Calculated properties

## rhombohedral LiNbO3 (R3c, #161)
r²SCAN results
average high-frequency dielectric constant: 4.900
long-wavelength refractive index n_∞ averaged over polarisation directions: 2.213
linear birefringence (e-ray index minus o-ray index): -0.058
experimental value: electronic permittivity 4.5 (single crystal, at 1060 nm, square of refractive index at 1.06 um), refractive index 2.286 (single crystal, n0), size of the birefringence 0.09 (single crystal, at 589 nm)

## ZrAs2S6 (P42/m)
GGA-PBE results
remark: doubtful
average high-frequency dielectric constant: 7.457
long-wavelength refractive index n_∞ averaged over polarisation directions: 2.731

## spinel CdIn2O4 (Fd-3m)
GGA-PBE results
remark: doubtful
average high-frequency dielectric constant: 5.156
long-wavelength refractive index n_∞ averaged over polarisation directions: 2.271

## CuAu-ordered In0.5Ga0.5P
GGA-PBEsol results
remark: doubtful
average high-frequency dielectric constant: 11.34
long-wavelength refractive index n_∞ averaged over polarisation directions: 3.367

## O2Ti (P3221, #154)
GGA-PBE results
average high-frequency dielectric constant: 3.657
long-wavelength refractive index n_∞ averaged over polarisation directions: 1.912
linear birefringence (e-ray index minus o-ray index): 0.036
experimental value: O2Ti (anatase, I41/amd): refractive index 2.55 (powder); O2Ti (rutile, P42/mnm): electronic permittivity 7.3 (square of refractive index), size of the birefringence 0.287 (visible)

## Cl3CsPb (R3m, #160)
GGA-PBEsol results
average high-frequency dielectric constant: 4.052
long-wavelength refractive index n_∞ averaged over polarisation directions: 2.013

## O2SSeTh2 (P4mm, #99)
GGA-PBEsol results
remark: doubtful
average high-frequency dielectric constant: 8.089
long-wavelength refractive index n_∞ averaged over polarisation directions: 2.844

## β-N4Si3
r²SCAN results
average high-frequency dielectric constant: 4.004
long-wavelength refractive index n_∞ averaged over polarisation directions: 2.001
linear birefringence (e-ray index minus o-ray index): 0.021
experimental value: electronic permittivity 4, refractive index 2.05 (β, at 589 nm, least principal value, depends strongly on additives or impurities)